Computed values

* BNi2 (I4/mcm, No. 140), under biaxial strain of -2% in the (100) plane: GGA-PBE lattice parameter c 4.180 Å, density 8.229 g cm⁻³, average nearest-neighbor distance 2.104 Å, minimum first-shell distance around Ni 2.111 Å, longest Ni–X distance (X = first-shell neighbor) 2.702 Å [measured: unstrained BNi2 (CuAl2 type, I4/mcm): a = 4.993, c = 4.249 Å; unstrained BNi2 (I4/mcm): density 7.9 g/cm³ (298 K)]
* ordered CsSnCl1.5Br1.5 (P-4m2, No. 115), +2.4% [100] uniaxial strain: GGA-PBE lattice parameter c 11.51 Å, density 3.589 g cm⁻³, average nearest-neighbor distance 3.112 Å, minimum first-shell distance around Cs 3.988 Å, longest Cs–X distance (X = first-shell neighbor) 4.226 Å, mean lateral strain ε_lat -0.356 %
* As2AuK5 (P63/mmc, No. 194), under biaxial strain of +0.8% in the (10-10) plane: GGA-PBEsol lattice parameter c 19.30 Å, density 3.311 g cm⁻³, average nearest-neighbor distance 2.992 Å, minimum first-shell distance around As 2.479 Å, longest As–X distance (X = first-shell neighbor) 2.479 Å, lattice strain perpendicular to the (10-10) planes -0.469 % [measured: unstrained As2AuK5 (P63/mmc): a = 5.73, c = 19.216 Å (single crystal, single-crystal X-ray diffraction)]
* CdCu2O4Sn (P312, No. 149), under biaxial strain of +2% in the (10-10) plane: GGA-PBEsol lattice parameter c 11.82 Å, density 6.224 g cm⁻³, average nearest-neighbor distance 1.925 Å, minimum first-shell distance around O 1.807 Å, longest O–X distance (X = first-shell neighbor) 1.880 Å, lattice strain perpendicular to the (10-10) planes -2.090 %
* ordered Mg0.25Zn0.75O (I-42m, No. 121), under biaxial strain of -0.75% in the (100) plane: GGA-PBE lattice parameter c 9.170 Å, density 4.809 g cm⁻³, average nearest-neighbor distance 1.989 Å, minimum first-shell distance around O 1.981 Å, longest O–X distance (X = first-shell neighbor) 2.004 Å, lattice strain perpendicular to the (100) planes 1.084 %
* CoPdPt (Imm2, No. 44): GGA-PBEsol (remark: doubtful) lattice parameter c 8.126 Å
* AlBNAs (P3m1): r²SCAN+rVV10 (remark: doubtful: two programs disagree under rev-vdW-DF2) lattice parameter c 9.346 Å
* C5MoSi2Ti2 (R3m, No. 160), under biaxial strain of -0.5% in the (10-10) plane: GGA-PBE lattice parameter c 40.83 Å, density 4.274 g cm⁻³, average nearest-neighbor distance 1.946 Å, minimum first-shell distance around Si 1.874 Å, longest Si–X distance (X = first-shell neighbor) 1.947 Å, lattice strain perpendicular to the (10-10) planes 0.397 %